Formula  Space group  Case  Functional  Remark  Result  experiment
Mn3GeO4  Cm  -  rev-vdW-DF2  -  E_form -1.2 eV atom⁻¹  -
tin monosulfide  No. 62  -2% uniaxial strain parallel to [001]  GW (G₀W₀@PBE)  -  calculated smallest valence-to-conduction band gap at the same k-point 1.043 eV  unstrained SnS (alpha-SnS, orthorhombic Pnma): smallest direct gap = 1.3 eV (single crystal, 300 K, spectroscopic ellipsometry)
bismuth  No. 229  -  rSCAN  -  DOS near EF (about ±0.2 eV) 0.635 states/eV per atom; Fermi velocity averaged over the Fermi surface 13.92 10⁵ m/s  -
carbon  No. 227  -0.5% uniaxial strain parallel to [110]  r2SCAN+D3(BJ)  without LO-TO splitting  highest phonon wavenumber at q = 0 (without LO–TO splitting) 1344 1/cm  unstrained C (diamond, Fd-3m): highest zone-centre phonon = 1332 cm⁻¹ (single crystal, T2g, Raman)
ordered Si₀.₁₂₅Ge₀.₈₇₅  No. 156  -3% uniaxial strain parallel to [0001]  PBE0  doubtful: the step to a band edge, which was taken from another method's bands, may not hold here  calculated smallest valence-to-conduction band gap at the same k-point 0.911 eV  -
ordered Hf₀.₂₅Zr₀.₅Ti₀.₂₅O₂  No. 38  at p = 8 GPa  GGA-PBE  -  average volume per atom 11 Å³ per atom  -
silicon carbide  No. 186  (0001) plane strained biaxially by -0.5%  GGA-PBEsol  -  strain energy 1.002 meV per atom; mean in-plane stress σ∥ (positive = tensile) -3.047 GPa  -
andalusite (Al₂SiO₅)  -  -  r2SCAN+rVV10  -  electron band mass 0.46 m_0  -
Ga2PAs  P3m1  -  GFN1-xTB (tight binding)  -  stiffness matrix element C44 27.88 GPa; Poisson's ratio (Hill) 0.271; Vickers hardness (empirical model) 5.155 GPa; vL (polycrystal) 4.974 km/s; shear sound speed (polycrystalline) 2.787 km/s; θD from the mean sound velocity 323.9 K  -
RuRhAl  P3m1  on the lattice of CoRhAl  GGA-PBEsol  -  DOS near EF (about ±0.2 eV) 0.601 states/eV per atom; Fermi velocity averaged over the Fermi surface 4.243 10⁵ m/s  -
ordered AuCl₀.₅Br₀.₅  No. 156  -  DFT-LDA  doubtful: it includes the strain energy of another functional's geometry  E_form 0.1 eV atom⁻¹  -
CdBeSeTe  No. 156  -  GGA-PBE  -  average volume per atom 26 Å³ per atom  -
niobium disulfide  -  two-dimensional structure  r²SCAN  -  DOS near EF (about ±0.2 eV) 0.626 states/eV per atom  -
Hf5Zr2C7  C2/m  -  PET-OMAD-S (machine-learned potential)  -  bulk modulus B0 224 GPa  -
ScGaAlN₃  No. 156  -  GGA-PBE  -  E_form -1.0 eV atom⁻¹  -
Sc₂LuAlO₆  No. 187  +3% uniaxial strain parallel to [0001]  GGA-PBEsol  -  ⟨ε⊥⟩ -0.692 %  -
TeMoO6  -  sheet  GGA-PBE  -  average nearest-neighbor distance 1.844 angstrom; thickness d from the bottommost to the topmost atom 6.889 angstrom; lattice parameter along the a axis 3.726 angstrom; b 3.763 angstrom; average of the 5 shortest interatomic distances from the Te site 1.954 angstrom  -
Sr₃CrN₃  No. 176  +3% uniaxial strain parallel to [11̄00]  GGA-PBE  -  average volume per atom 20 Å³ per atom  -
PrZrFeGe₄  No. 63  -  GGA-PBE  -  E_form -0.5 eV atom⁻¹  -
ordered Cd₀.₅Zn₀.₅Se₀.₅Te₀.₅  No. 156  +2.4% uniaxial strain parallel to [112̄0]  GGA-PBE  -  average volume per atom 29 Å³ per atom  -
TaSi₄C₃Ge₂  No. 160  -  rev-vdW-DF2  -  DOS near EF (about ±0.2 eV) 0.377 states/eV per atom  -
Sc₂InN₃  No. 164  -  DFT-LDA  -  electron band mass 0.32 m_0  -
Hf2SiN4  R3m  -  SevenNet-0 (machine-learned potential)  doubtful: it relaxed to a cell whose proportions differ from the given one's by over 8%; without LO-TO splitting  highest phonon wavenumber at q = 0 (without LO–TO splitting) 855 1/cm  -
PdFe  No. 123  -  GGA-PBEsol  -  magnetic moment per atom 1.5 μB per atom  Fe0.5Pd0.5 (alloy, Fm-3m): saturation moment per atom = 1.586 μB
PdRuCo₈  No. 10  (010) plane strained biaxially by -2%  rev-vdW-DF2  -  DOS near EF (about ±0.2 eV) 1.342 states/eV per atom; spin polarization near EF -31.14 %; maximum local spin moment 1.641 Bohr magnetons  -
HfNbP₂  No. 187  +0.75% uniaxial strain parallel to [11̄00]  MACE-MPA-0 (machine-learned potential)  -  average volume per atom 17 Å³ per atom  -
α-tin monoxide  No. 129  -  DFT-LDA  -  bulk modulus B0 44 GPa  bulk modulus = 35 GPa (powder, energy-dispersive X-ray diffraction under pressure)
Pb₃ZrTi₂O₉  No. 25  (010) plane strained biaxially by +1%  GLLB-SC  doubtful  electron band mass 1.58 m_0  -
RbInTi₂O₆  No. 121  at p = 4 GPa  TPSS  -  calculated smallest valence-to-conduction band gap at the same k-point 1.829 eV  -
rock salt zirconium carbide  No. 225  -  GGA-PBE  -  average volume per atom 13 Å³ per atom  volume = 12.98 Å³/atom (298 K, diffraction)
In₄GaN₂As₃  No. 160  -  PET-OMat-S (machine-learned potential)  without LO-TO splitting  highest phonon wavenumber at q = 0 (without LO–TO splitting) 495 1/cm  -
Pb₂Ga  No. 139  -  GGA-PBE  -  average volume per atom 28 Å³ per atom  -